Simulation summary

Formula  Symmetry  Case  Functional  Remark  Result  experiment
rock-salt LaTe  -  -  PET-OMAD-S (machine-learned potential)  -  average volume per atom 32.6 Å³/atom  volume 33.11 Å³/atom (diffraction)
NaNbS2  P63/mmc  +3% biaxial strain in the (10-10) plane, other dimensions held  PBE  -  mean distance to the closest neighbouring atom 2.617 Å; minimum first-shell coordination distance d_min of S 2.520 Å; longest S bond length in the first coordination shell 2.544 Å  -
trigonal Ge5Sn  P3m1, no. 156  -  r2SCAN  -  calculated band gap 0.00 eV  -
hexagonal MnZn3  P-6m2, no. 187  -  PET-OMat-S (machine-learned potential)  not the ground state  ΔE_f 0.05 eV/atom  -
rhombohedral K4Cl3Br  R-3m, no. 166  +3% (0001) biaxial strain  PBEsol  without LO-TO splitting  highest Γ-point phonon frequency 177 1/cm  -
rhombohedral Sb2STe2  R3m, no. 160  -  PBE+D3(BJ)  -  average volume per atom 28.4 Å³/atom  -
monoclinic Ca4CSeI2  C2/m, no. 12  -  MACE-MPA-0 (machine-learned potential)  without LO-TO splitting  highest Γ-point phonon frequency 347 1/cm  -
NaCrO2  C2/m  -  r2SCAN  -  average volume per atom 10.1 Å³/atom  -
orthorhombic TiTaMoAl9  Fmm2, no. 42  -  r2SCAN  -  DOS within ~0.4 eV of E_F 0.223 states/eV per atom  -
monoclinic CdSnO3  Cm, no. 8  -  SevenNet-0 (machine-learned potential)  -  lowest optical phonon frequency at Γ (imaginary shown as negative) 41.39 1/cm  -
monoclinic Hf2ZrTiO8  Cm, no. 8  -  r2SCAN  -  hole effective mass (harmonic mean over directions) 2.911 mₑ  -
orthorhombic HfGeO4  Cmmm, no. 65  +3% (001) biaxial strain, out-of-plane dimension fixed  HSE06@PBE  -  calculated minimum direct band gap 3.283 eV  -
trigonal MoSSe  P-3m1, no. 164  -  HSE06@PBE  -  calculated band gap 1.03 eV  MoSSe (Janus 1H monolayer, P3m1): optical gap 1.75 eV (monolayer, 77 K, photoluminescence)
gamma-CuCl  -  -  GW (G₀W₀@PBE)  -  calculated minimum direct band gap 1.692 eV  band gap 3.4 eV (sphalerite, 4.2 K, direct)
trigonal InGaSb2  P3m1, no. 156  -  LDA  -  average volume per atom 30.8 Å³/atom  -
tetragonal Li5ClBr4  I4/mmm, no. 139  -  PBEsol+D3  -  average volume per atom 18.9 Å³/atom  -